First-principles data

RbNaMo$_2$O$_4$ (P2/m) by r²SCAN+U → thermal-conductivity-weighted median phonon mean free path Λ$_{50}$ at 300 K (Boltzmann transport, r2SCAN with Hubbard U) 4.5 nm, 4-phonon to total scattering rate ratio τ$_{4ph}$⁻¹/τ$_{tot}$⁻¹ for heat-carrying modes (phonon BTE, r2SCAN+U, 300 K) 20.0 %
BiSb$_3$I$_2$ (C2/m) by HSE06 hybrid DFT (remark: without spin-orbit coupling) → calculated energy band gap 0.00 eV
KSn$_3$OsF$_3$ (Pm$\bar{3}$m) by r²SCAN+rVV10 → formation enthalpy -1.62 eV/atom
Li3Nb3MoRu4Ge4 (R3m), temperature: 300 by r2SCAN meta-GGA → lattice contribution to the c-axis thermal conductivity at 300 K from Boltzmann transport theory at the r2SCAN level 15.25 W m-1 K-1, lattice thermal conductivity enhancement on isotopic purification at 300 K (r2SCAN) 10.0 %
ZrN (R$\bar{3}$m) by r²SCAN+rVV10 → magnetization M 0.00 μ_B/atom
CuAlS$_2$ (Pna2$_1$), bands: hse06, direction: fastest, kelvin: 500, field: 100, length: 50 by ensemble Monte Carlo (on r²SCAN's valleys corrected by HSE06) → electron v$_d$,max (500 K) 1.14 10⁷ cm/s, field strength at which the electron drift velocity rises to 90% of its maximum (T = 500 K) 51 kV/cm, electric field at peak electron drift velocity at 500 K 74 kV/cm, drop in electron drift velocity from its peak to its value at twice the peak field at 500 K 22 %, v$_{drift}$ (electrons, F = 100 kV/cm, T = 500 K) 1.08 10⁷ cm/s, electron ⟨E⟩ at 100 kV/cm, 500 K 0.265 eV
CuBe$_2$CoO$_4$ (R3m) by r²SCAN+U → formation enthalpy -2.04 eV/atom
CoMn$_4$N$_5$ (100) surface (I4/m) by r2SCAN meta-GGA → work function φ 3.97 eV
CuC$_2$H$_6$SeCl (10$\bar{2}$) surface (P2$_1$/c) by r²SCAN+rVV10 → E$_{surf}$ 0.24 J/m²
CdZnI$_4$ (101) surface (I4$_1$cd) by r2SCAN meta-GGA (remark: may be polar) → E$_{surf}$ 0.15 J/m²
KTl$_3$Cu$_4$O$_4$ (Cm), temperature: 300, bands: hse06, carriers: holes, doping: 19 by AMSET without the carriers' screening of phonons (r²SCAN's bands fitted to HSE06's, with spin-orbit coupling) → p-type carrier mobility at 300 K computed with AMSET 6 cm² V⁻¹ s⁻¹, AMSET hole mobility along the second-best axis at 300 K 7 cm² V⁻¹ s⁻¹, fraction of hole scattering due to polar phonons in the pure crystal at 300 K 96 %, intrinsic hole–polar-phonon scattering rate at 300 K 210.2 per ps, hole drift mobility μ computed using AMSET at a carrier density of 10¹⁹ cm⁻³ and 300 K 5 cm² V⁻¹ s⁻¹, σ (p = 10¹⁹ cm⁻³, 300 K, AMSET) 8 S/cm
Au$_4$Be$_3$ (R3) by r2SCAN meta-GGA → density 13.49 g cm⁻³, atomisation energy per atom 3.65 eV/atom, DOS at the Fermi level 0.353 per eV per atom
ZnAlON (Pmc2$_1$) by r2SCAN meta-GGA → magnetization M 0.00 μ_B/atom
PbGd$_2$S$_4$ (110) surface (I$\bar{4}$2d) by r2SCAN meta-GGA → E$_{surf}$ 0.56 J/m²
MoRuP$_2$ (P6$_3$/mmc) by r2SCAN meta-GGA → density 7.54 g cm⁻³, decomposition energy (negative if stable) 95 meV per atom, atomisation energy per atom 5.25 eV/atom, DOS at the Fermi level 0.40 per eV per atom
Ca$_2$Y$_3$Bi$_4$Hf$_3$O$_8$ (Amm2) by DFT (PBEsol) → cell volume per atom 18.4 Å^3/atom
CsVO$_3$ (Pbcm) by r²SCAN+U → cell volume per atom 19.4 Å^3/atom; vs experiment: volume = 19.11 Å³/atom (diffraction)
Y2Pd2O5 (P42/m) by Meep, on r²SCAN with the gap of HSE06 → ER of the wire-grid polarizer (WGP) at 193 nm 36.4 dB, optical transmission through the wire-grid polarizer (WGP) at 193 nm 28 %
V$_2$Ir$_2$Ge$_9$ (Imm2) by HSE06 hybrid DFT → magnetization M 0.00 μ_B/atom
Pd$_3$Sb$_2$Te$_2$ (R$\bar{3}$m) by rev-vdW-DF2 → formation enthalpy -0.35 eV/atom
CaAl2 (P6/mmm) by r²SCAN, from the optical spectrum → free-carrier plasma frequency ω$_p$ 5.75 eV
Sb$_2$Te$_3$ (C2/m) by HSE06 with spin-orbit coupling → signed inversion gap at the HSE06 level (positive if normal, negative if inverted) 0.67 eV, energy gap E$_g$ from HSE06 with spin-orbit interaction 0.22 eV, topological energy gap from the HSE06 hybrid functional 0.00 eV
ZnRh$_2$Se$_4$ (Fd$\bar{3}$m) by HSE06 hybrid DFT → calculated energy band gap 1.34 eV
Mg4HgS5 (R3m), (11-26) surface by r2SCAN meta-GGA (remark: may be polar) → E$_{surf}$ 0.76 J/m²
KHg2 (Imma) by DFT (PBEsol) → formation enthalpy -0.27 eV/atom; vs experiment: formation enthalpy = -18.5 kcal/mol, or -0.267 eV/atom (orthorhombic, 298 K)
TiTaVO6 (I41md) by r²SCAN+U → formation enthalpy -3.07 eV/atom
NaMgGeTe$_3$ (P$\bar{3}$1m) by HSE06 hybrid DFT → calculated energy band gap 2.00 eV
BaNiO2 (Cmcm) by r²SCAN+U → magnetization M 0.00 μ_B/atom
LaTa$_2$O$_6$ (P4/mmm) by r²SCAN, from the optical spectrum → free-carrier plasma frequency ω$_p$ 2.95 eV
TcGe (Pnma) by r2SCAN meta-GGA → magnetization M 0.00 μ_B/atom
CaSiTeO$_6$ (P312) by r2SCAN meta-GGA → formation enthalpy -2.31 eV/atom
SrSn$_3$S$_4$ (R3) by r²SCAN+rVV10 → magnetization M 0.00 μ_B/atom